Computed values

Nb2Si (I4/mcm) (with the lattice vectors of Mo2Si) was studied in r²SCAN, where its phonon-limited basal-plane resistivity at 300 K equals 42.20 μΩ·cm, its phonon-limited resistivity along the c axis at 300 K equals 21.23 μΩ·cm, its λ equals 0.470 and its 300 K electron mean free path equals 4.933 nm. Within GW (G0W0@PBE), BN (P63/mmc) (started as NiAs type) is found to have a calculated electronic band gap of 2.01 eV. In the lab, BN (hexagonal, P63/mmc) shows a band gap of 5.8 eV (direct). Within LDA, MgPb2SnTe4 (C2/m) is found to have a mean atomic volume of 30.2 Å3/atom. AlGa3N2As2 (P3m1) was studied in r²SCAN, where its mean atomic volume equals 16.7 Å3/atom. A15 Mo3Ga was studied in HSE06, where its electronic density of states near the Fermi level (within about 0.4 eV) equals 0.363 states/eV per atom. Within PET-MAD-S 1.6 (machine-learned potential), ZrMo5C6 (P4/mmm) is found to have a formation energy from the elements of -0.06 eV atom⁻¹. Within r2SCAN+D3(BJ), YAlHfN2 (C2/m) (remark: doubtful: two programs disagree under rVV10) is found to have an excess enthalpy over a mechanical mixture of R-3m Al2HfN2 and R-3m Y2HfN2 of -54.21 meV/atom. Within r2SCAN50+SOC, Mg3AlGaO6 (R3m) is found to have a calculated electronic band gap of 8.20 eV. Within HSE06, Sc7AlN8 (I4/mmm) is found to have a formation energy from the elements of -1.95 eV atom⁻¹. Within LAK, PdAuIn4 (P4/mmm) is found to have an electronic density of states near the Fermi level (within about 0.2 eV) of 0.308 states/eV per atom. BaSrSn2Se6 (Amm2) was studied in PBEsol, where its density ρ equals 5.973 g/cm3, its average nearest-neighbor distance ⟨dNN⟩ equals 2.848 Å, its cell length a equals 10.76 Å, its lattice constant b equals 4.122 Å, its length of lattice vector c equals 11.74 Å and its average nearest-neighbor distance at the 2-coordinate Se site equals 2.775 Å. Within PBEsol, Sc3N2 (R-3m) is found to have a direction-averaged Drude plasma frequency of 3.101 eV, an in-plane Drude plasma frequency of 3.614 eV, a ħω_p,c of 1.650 eV, a directionally averaged resistivity–mean free path product of 16.05 10⁻¹⁶ Ω m², an in-plane ρλ product of 11.77 10⁻¹⁶ Ω m² and a c-axis resistivity–mean free path product of 58.87 10⁻¹⁶ Ω m². TiN (R3m) was studied in LDA, where its calculated electronic band gap equals 0.00 eV. Measurements on TiN (phase not stated) find a band gap of 0 eV (metallic, no gap). HgPb2I2Cl2 (Cm) was studied in PBEsol, where its formation energy from the elements equals -0.80 eV atom⁻¹. Nb2W (P-3m1) was studied in TM, where its electronic density of states near the Fermi level (within about 0.4 eV) equals 0.953 states/eV per atom. Within HSE06, gamma-caesium lead iodide (Pnma) ((001) plane strained biaxially by +1%, remaining dimensions unchanged) is found to have a calculated Eg^dir of 3.303 eV, a strain-induced change in total energy of 0.682 meV/atom and a mean in-plane stress (negative in compression) of 0.222 GPa. Within PET-OMat-S (machine-learned potential), MgCd3Zn3Te7 (R3m) is found to have a bulk modulus B of 37 GPa. gamma-trisilicon tetranitride (Fd-3m) (+1.5% [111] uniaxial strain) was studied in DD-r2SCANH, where its calculated electronic band gap equals 5.26 eV. Measurements on unstrained Si3N4 (Fd-3m) find a band gap of 4.85 eV (powder, soft X-ray emission and absorption). Within Stillinger-Weber (force field), CdHg3Te4 (R3m) (at 1.5 GPa) is found to have a mean atomic volume of 32.7 Å3/atom. Co2PtNi (I4/mmm) (-2% biaxial strain in the (100) plane) was studied in PBEsol, where its net magnetization equals 1.13 μ_B/atom. Ga4AlN4As (I-4m2) was studied in r2SCAN-L, where its mean atomic volume equals 13.1 Å3/atom. Within HSE06, Co2Sn2Si (P-3m1) is found to have an electronic density of states near the Fermi level (within about 0.2 eV) of 0.463 states/eV per atom, an elastic stiffness c11 of 216.1 GPa, an elastic stiffness c12 of 95.40 GPa, an elastic stiffness c13 of 53.88 GPa, an elastic stiffness c33 of 76.02 GPa and an elastic stiffness c44 of -26.03 GPa. Within PET-OMAD-S (machine-learned potential), Zr2VC3 (P-3m1) is found to have an arithmetic mean of the Voigt and Reuss shear moduli of 170.4 GPa, an isotropic Young's modulus in the Voigt–Reuss–Hill (VRH) scheme of 414.5 GPa, an elastic stiffness c11 of 463.1 GPa, an elastic stiffness c12 of 125.8 GPa, an elastic stiffness c13 of 144.2 GPa and an elastic stiffness c33 of 439.0 GPa. V3B4 (Immm) was studied in r²SCAN, where its cell length a equals 2.968 Å, its lattice constant b equals 3.025 Å, its length of lattice vector c equals 13.15 Å, its density ρ equals 5.513 g/cm3 and its average nearest-neighbor distance ⟨dNN⟩ equals 1.951 Å. In the lab, it shows a = 2.982, b = 3.06, c = 13.225 Å (295 K, diffraction, on the paper's own axes) and a density of 5.46 g/cm³ (X-ray).